Simulation summary

Calculations on the palladium nickel nitride Pd2Ni6N (Fm-3m) with SevenNet-l3i5 (machine-learned potential) yield an atomic volume of 11.1 Å3/atom.
Calculations on neutral antisite aluminum on the zinc sublattice (next to 2 Al, 2 Mo and 6 Zn) in Mo2Zn9Al3 intermetallic (P-3m1) (42-atom supercell, referenced to the pure elements) with r2SCAN+D3(BJ) (remark: doubtful: it includes the strain energy of another functional's geometry) yield a defect formation enthalpy ΔHf of -0.07 eV.
Calculations on a tin atom occupying an aluminum lattice site (site 2 of 4) in In2Al4As5Sb (P3m1) (substitution level 1/16) with MACE-MPA-0 (machine-learned potential) yield an energy of substitution of 1.04 eV.
Calculations on a (110)-oriented surface of Mg4Pd5Au intermetallic (P4/mmm) (9.1 Å thick film) with HSE03 yield an E_vac − EF of 4.14 eV.
With HISS, we obtain for a (10-10)-oriented surface of YPd2Sn intermetallic (P63/mmc) (11.8 Å thick film) a theoretical bandgap energy of 0.00 eV. Measurements on bulk YPd2Sn (Fm-3m) find a band gap of 0 eV (a metal, no gap).
Calculations on a (100)-oriented surface of sodium iodate (NaIO3) (Pnma) (9.6 Å thick film) with HSE06 yield a theoretical bandgap energy of 5.09 eV.
Calculations on a (010)-oriented surface of calcium bismuth oxide CaBi2O4 (C2/m) (8.8 Å thick film) with HSE06 yield a γ_surf of 0.80 J m-2.
Calculations on neutral antisite ruthenium on the magnesium sublattice in MgVRuCo intermetallic (F-43m) (32-atom supercell, referenced to the pure elements) with r2SCAN yield a defect formation enthalpy ΔHf of 0.73 eV.
With r2SCAN+rVV10, we obtain for a (10-10)-oriented surface of barium cuprate (BaCuO2) (P3121) (6.5 Å thick film) a γ_surf of 0.89 J m-2.
Calculations on a neutral vacant barium site in Ba2Pd6GeAs (R-3m) (simulation box of 30 atoms) with PBEsol yield a DOS within ~0.4 eV of EF of 0.388 states/eV per atom.
With vdW-DF-cx, we obtain for Bi3SbP4S4 (P1) (remark: doubtful: it includes the strain energy of another functional's geometry) a ΔEf of -0.09 eV atom⁻¹.
With HSE06, we obtain for a (100)-oriented surface of ruthenium iron silicide RuFeSi (Cmcm) (3.8 Å thick film) (remark: doubtful) a DOS within ~0.2 eV of EF of 0.417 states/eV per atom.
With vdW-DF, we obtain for a bromine atom occupying a sulfur lattice site (site 4 of 5) in ordered GaTe0.375S0.625 (P1) (substitution level 1/10) (remark: doubtful: it includes the strain energy of another functional's geometry) an energy of substitution of 0.64 eV.
Calculations on a copper atom occupying an iron lattice site in FeAl2 intermetallic (P4/mmm) (substitution level 1/8) with r2SCAN yield a DOS within ~0.4 eV of EF of 0.347 states/eV per atom, a DOS spin polarization near EF of -1.89 %, a total magnetic moment per cell of 8.615 Bohr magnetons and a maximum spin magnetic moment on a single atom of 1.858 Bohr magnetons.
With DD-RSH-CAM, we obtain for Ge substituting for Sn in Sr2SnO4 (Cmce) (1 in 4) a theoretical maximum gap around the Fermi energy of 6.230 eV and a theoretical gap between the highest occupied and lowest unoccupied levels of 6.230 eV. Experimentally, undoped Sr2SnO4 (Cmce) has an optical gap of 4.6 eV (roughly, at an unstated temperature, by optical absorption).
Calculations on a cadmium atom occupying a copper lattice site in θ-Al2Cu (with 25% cadmium) with LDA yield a DOS within ~0.4 eV of EF of 0.305 states/eV per atom.